Simulation summary

PET-OMat-S (machine-learned potential) gives PtNiSr3O6 (R-3c) a volume of 13.9 Å³ per atom.
r2SCAN gives NiFe3Co4 (P-4m2) a volume of 11.2 Å³ per atom.
PBEsol gives In2AgF7 (R-3m) (-0.75% [0001] uniaxial strain) a volume of 13.2 Å³ per atom.
r2SCAN+D3(BJ) predicts that C2H10N2O5 (P21212) (8 GPa) has a volume of 6.5 Å³ per atom. Measurements on C2H10N2O5 (P21212) at ambient pressure find a volume of 8.12 Å³/atom (diffraction).
r2SCAN gives YCuZnIn2 (I4mm) a volume of 20.6 Å³ per atom.
PBEsol gives Ga2Ru3Ta3 (R3m) a volume of 15.0 Å³ per atom.
PBEsol predicts that rutile VO2 (P42/mnm) has a volume of 9.6 Å³ per atom. When it is measured, the volume is 9.77 Å³/atom (diffraction).
LDA predicts that NiPtCo4 (P-6m2) has a volume of 11.1 Å³ per atom.
HISS predicts that BaSi4O9 (C2) has a volume of 11.2 Å³ per atom.
PET-OMat-S+D3(BJ) (machine-learned potential) gives NbZnAgO4 (I-4) ((001)-plane biaxial strain: -0.75%) a volume of 16.6 Å³ per atom.
PET-OMat-S (machine-learned potential) gives GaCrB2O6 (R-3) a volume of 9.0 Å³ per atom.
r2SCAN gives Cd2Mg2S3Se (C2) a volume of 24.8 Å³ per atom.
r2SCAN gives W5Al2 (R-3m) a volume of 15.6 Å³ per atom.
SCAN+rVV10 predicts that C34H24S2 (C2/c) has a volume of 9.6 Å³ per atom. In the lab, it shows a volume of 10.10 Å³/atom (93 K, diffraction).
r2SCAN predicts that AgKH3 (I4/mmm) has a volume of 13.5 Å³ per atom.
vdW-DF-cx predicts that Zn4PbS3Se2 (R3m) has a volume of 23.8 Å³ per atom.
r2SCAN+rVV10 predicts that alpha-germanium monoselenide (Pnma) (-1.5% [010] uniaxial strain) has a volume of 23.8 Å³ per atom. As measured, unstrained GeSe (Pnma) has a volume of 22.91 Å³/atom (diffraction).
MACE-MPA-0+D3(BJ) (machine-learned potential) gives SnMgO2 (Imma) a volume of 16.2 Å³ per atom.
HSE06 gives BiAgTe (C2/c) a volume of 30.7 Å³ per atom.
LDA predicts that antimony(III) selenide (R-3m) (2 GPa) has a volume of 24.3 Å³ per atom. As measured, Sb2Se3 (Pnma) at ambient pressure has a volume of 26.92 Å³/atom (diffraction).
MACE-MPA-0 (machine-learned potential) gives Al3Mo (P63/mmc) a volume of 14.7 Å³ per atom. In experiments on Al3Mo (Cm), the volume is 15.11 Å³/atom (diffraction).
r2SCAN predicts that MgBH5 (C2/c) has a volume of 8.7 Å³ per atom.
PET-MAD-S 1.6+D3(BJ) (machine-learned potential) predicts that Sc2Y5LaO12 (P1) (6 GPa) has a volume of 13.8 Å³ per atom.
PBEsol gives CrTa2TiN4 (R3m) a volume of 9.7 Å³ per atom.